According to r²SCAN+rVV10, CrAuS2 [R-3m] has a density of 6.87 g/cm^3, an E_hull (compound itself excluded from the hull) of -60 meV per atom and an atomization energy per atom of 4.17 eV/atom.

At the r²SCAN's bands fitted to HSE06's (with spin-orbit coupling) level, RuMg2H4 [Cmcm] (temperature: 600, bands: hse06, doping: 20) shows a bandgap of the input band structure (HSE06 with spin-orbit coupling, negative if the bands overlap) of 1.62 eV.

According to DFT-HSE06, YTlGe2O7 [C2] has a computed smallest valence-to-conduction band separation at the same k-point of 3.65 eV and a density of 5.97 g/cm^3.

According to DFT-HSE06, Ba3Au2F4 [Cmmm] has a computed energy band gap of 0.00 eV.

At the r²SCAN, of the electrons alone, at long wavelengths level, kyawthuite (BiSbO4) shows an optical refractive index of 2.230 and a birefringence Δn of 0.112.

At the DFT-r2SCAN level, Rh2CaAs2 [I4/mmm] shows an atomic volume of 18.1 Å³/atom.

At the r²SCAN, of the electrons alone, at long wavelengths level, zircon-type ScVO4 [I41/amd] shows an optical refractive index of 2.159 and a birefringence Δn of 0.187.

Experiment gives MgCaSi (Pnma) a band gap of 0.26 eV (photoemission). At the DFT-HSE06 level, MgCaSi [Pnma] shows a computed energy band gap of 0.29 eV.